## ordered HgSe0.5S0.5 in P-4m2, tetragonal, superlattice with 2/2 periodicity
Stillinger-Weber (force field) results
Voigt–Reuss–Hill shear modulus: 21.22 GPa
modulus of elasticity (Hill average): 56.88 GPa
VRH Poisson's ratio: 0.340
polycrystalline longitudinal sound velocity: 3.309 km/s
isotropic aggregate VS: 1.629 km/s
Debye temperature from elastic wave velocities: 182.4 K

## LiCuAl2Se4 in I-4
HSE06 results
me*: 0.20 m0

## LiLuPdSi in F-43m, cubic
LDA results
me*: 0.43 m0

## TiRh4Zn2Al in P4/mmm
r2SCAN results
cell volume per atom: 13.5 Å³/atom

## Zn2HfSnO6 in R3, rhombohedral, superlattice with 1/1 periodicity
HSE06+BSE results
refractive index at λ = 589 nm from the Bethe–Salpeter equation: 2.101

## SnGeSe4 in P2221, 2 + 2 superlattice
PBEsol+D3(BJ) results
remark: doubtful
harmonic average of the effective mass of holes over crystal directions: 0.452 m0

## NbMo2Co3 in P-6m2, hexagonal
SOGGA11 results
net magnetic moment μ: 0.22 Bohr magnetons per atom

## Ta5Cu in P4/mmm, tetragonal
LDA results
remark: doubtful: it includes the strain energy of another functional's geometry
ΔEf: 0.09 eV atom⁻¹

## CsKNbVN4 in Pmm2, 2 + 2 superlattice
PBEsol results
cell volume per atom: 19.4 Å³/atom

## Cs2LaScCd2S6 in C2/m, 1 + 1 superlattice
SOGGA results
cell volume per atom: 27.4 Å³/atom

## SnSeS in P-3m1, trigonal, superlattice with 4/4 periodicity
HSE06+D3 results
calculated electronic band gap: 1.36 eV
experiment: SnSeS (alloy, P-3m1): band gap 1.59 eV (nanostructure, diffuse reflectance)

## Mn4Fe2AlGa in Pmmm, orthorhombic, superlattice with 1/1 periodicity
r²SCAN+SOC results
net magnetic moment μ: 1.79 Bohr magnetons per atom

## Pt10InPb in Pmmm, orthorhombic
SOGGA results
electronic density of states near the Fermi level (within about 0.4 eV): 0.869 states/eV per atom

## ordered Ta0.5Nb0.5B2 in P6/mmm, hexagonal, superlattice with 1/1 periodicity
PET-OMAD-S (machine-learned potential) results
cell volume per atom: 9.1 Å³/atom

## LiNaTaNbSe6 in Cm, monoclinic, superlattice with 1/1 periodicity
r2SCAN results
me*: 0.78 m0

## Co4Al3Si in P4/mmm, tetragonal
PBEsol results
net magnetic moment μ: 0.14 Bohr magnetons per atom

## ordered Hf1.5Ti1.5Au in Pmmm, orthorhombic, superlattice with 1/1 periodicity
SCAN results
calculated electronic band gap: 0.00 eV

## NaCl-type CdTe
PBEsol+SOC results
calculated electronic band gap: 0.00 eV
experiment: CdTe (β, F-43m): band gap 1.44 eV (300 K)

## HfRhPdAg in Pmmm
LDA results
electronic density of states near the Fermi level (within about 0.4 eV): 0.307 states/eV per atom

## AgCu2I4 in P-42m
r2SCAN results
cell volume per atom: 32.5 Å³/atom

## CdHgAs2P2 in C2, 1 + 1 superlattice
r2SCAN results
ΔEf: -0.04 eV atom⁻¹

## CoSe, atomically thin sheet, 2L, θ = 180°, Se atop Se
r2SCAN results
electronic density of states near the Fermi level (within about 0.2 eV): 0.914 states/eV per atom

## BaSrNi2Zn2Ge4 in C222, orthorhombic
r2SCAN results
electronic density of states near the Fermi level (within about 0.4 eV): 0.476 states/eV per atom

## BaSrMg2P2H2 in P3m1, trigonal, superlattice with 1/1 periodicity
r2SCAN results
harmonic average of the effective mass of holes over crystal directions: 0.611 m0

## SnAt2, atomically thin sheet, 2L, θ = 180°, At atop Sn
MGGAC results
EA: 3.60 eV

## fluorite-type PtAl2
EAM (force field) results
cell volume per atom: 16.9 Å³/atom
experiment: volume 17.20 Å³/atom (diffraction)

## Sc6Ru4FeCo in Pmma, orthorhombic, superlattice with 2/2 periodicity
PBEsol results
ΔEf: -0.41 eV atom⁻¹

## GaTeSiAs, atomically thin sheet, 2L, θ = 180°, Te atop Si
HSE06+D3 results
remark: doubtful
valence band maximum below the vacuum level: 5.78 eV

## V3Mo3RhGa in R3, rhombohedral, superlattice with 1/1 periodicity
r2SCAN results
electronic density of states near the Fermi level (within about 0.4 eV): 1.050 states/eV per atom

## FePtNiCu in I-4m2, tetragonal
WC results
electronic density of states near the Fermi level (within about 0.4 eV): 0.600 states/eV per atom
spin polarisation in the vicinity of the Fermi level: -38.14 %
maximum site-projected spin moment: 3.042 μ_B

## MoWPt2Pd2 in Pmm2, orthorhombic, superlattice with 1/1 periodicity
MACE-MPA-0 (machine-learned potential) results
cell volume per atom: 15.3 Å³/atom

## Sc3Bi2Te in P-3m1, trigonal
PET-OMAD-S (machine-learned potential) results
ΔEf: -0.91 eV atom⁻¹